Calculations on CaNi2Pd2Ga6 (Amm2) with HISS yield a calculated energy gap of 0.0 eV.
With r²SCAN, we obtain for YScNb3C4 (Cm) (-1.2% biaxial strain in the (001) plane) a density of states within about 0.2 eV of the Fermi energy of 0.305 states/eV per atom, an elastic strain energy of 5.573 meV/atom and an average of the two in-plane principal stresses (tension taken as positive) of -5.579 GPa.
With DFT-LDA, we obtain for WSnS3Se (Pm) a density of states within about 0.2 eV of the Fermi energy of 0.227 states/eV per atom.
With PBEsol+SOC, we obtain for WGaF6 (F-43m) a density of states within about 0.2 eV of the Fermi energy of 1.285 states/eV per atom.
Calculations on stannite Cu2CdSnS4 (I-42m) with DFT-LDA yield a volume per atom of 20 Å3/atom.
With SevenNet-0 (machine-learned potential), we obtain for CuZrF6 (I4/m) (remark: doubtful: it includes the strain energy of another functional's geometry) a structural energy difference relative to the P-3 form of -88.32 meV/atom.
With GGA-PBEsol, we obtain for Co2AuCu2In (P3m1) (at 8 GPa) an a-axis lattice constant of 4.145 angstrom, a c of 5.155 angstrom, a ρ_calc of 12.05 g cm⁻³, a mean NN distance of 2.509 angstrom, a shortest Co nearest-neighbour distance of 2.504 angstrom and a longest Co bond length in the first coordination shell of 2.922 angstrom.
With HSE, we obtain for GeSb3 (R-3m) (on the lattice of SnSb3) a density of states within about 0.2 eV of the Fermi energy of 0.328 states/eV per atom.
With rVV10, we obtain for C3H7SbO2 (P-1) a volume per atom of 11 Å3/atom.
With PET-OMat-S (machine-learned potential), we obtain for pyrochlore Y2Mo2O7 a volume per atom of 13 Å3/atom. In the lab, Y2Mo2O7 (Fd-3m) shows a volume of 12.17 Å³/atom (diffraction).
Calculations on Ta5Co4Mo (P4/mmm) with PET-OMat-S (machine-learned potential) yield an incompressibility of 202 GPa.
Calculations on TaRu2Al5 (I4/mmm) (at 6 GPa) with optB86b-vdW yield a density of states within about 0.2 eV of the Fermi energy of 0.640 states/eV per atom.